Compound & Space group & Case & Theory & Remark & Static permittivity & observed \\
\hline
rhombohedral Ga2Sc2Y3N7 & R-3m, rhombohedral & - & DFT (PBEsol) & doubtful & 62 & - \\
trigonal Be5HgS3Se3 & P3m1, trigonal & - & DFT (PBEsol) & - & 10 & - \\
monoclinic Ca4PAsBr2 & P2/m, monoclinic & - & r2SCAN meta-GGA & - & 12 & - \\
tetragonal ordered BeS0.5Te0.5 & I-42d, tetragonal & +2.4% biaxial strain in the (001) plane & GAM & - & 9 & - \\
tetragonal ordered Rb2Te0.5Se0.5 & P4/mmm, tetragonal & - & DFT-LDA & - & 6 & - \\
Sr2CaF6 & Immm & - & DFT (PBEsol) & - & 8 & - \\
monoclinic silica (SiO2) & C2, monoclinic & +1.5% uniaxial strain along [100] & r2SCAN meta-GGA & - & 3 & unstrained SiO2 (amorphous, vitreous silica): static permittivity = 3.8 (293 K) \\
wurtzite boron phosphide & - & -3.6% uniaxial strain along [0001], other dimensions held & r2SCAN meta-GGA & - & 9 & unstrained BP (F-43m): static permittivity = 11 \\
tetragonal Al3CuP2S2 & P-4m2, tetragonal & - & DFT (PBEsol) & doubtful & 10 & - \\
rhombohedral Al2In2P3As & R3m, rhombohedral & +2% uniaxial strain along [0001] & DFT (PBEsol) & doubtful & 13 & - \\
trigonal GaCsPH & P3m1, trigonal & - & DFT (PBEsol) & - & 12 & - \\
orthorhombic InScY2N4 & Cmmm, orthorhombic & +1.2% biaxial strain in the (001) plane & DFT (PBEsol) & doubtful & 143 & - \\
tetragonal Be4Na4AsP3 & I4mm, tetragonal & at 9 GPa & DFT (PBEsol) & - & 11 & - \\
orthorhombic hafnium germanate (HfGeO4) & Cmmm, orthorhombic & - & DFT (PBEsol) & - & 20 & - \\
BeZnS2 & I-42d & - & DFT (PBEsol) & - & 8 & - \\
tetragonal Zn2AcPN4 & I-42m, tetragonal & +0.75% biaxial strain in the (100) plane & DFT (PBEsol) & - & 17 & - \\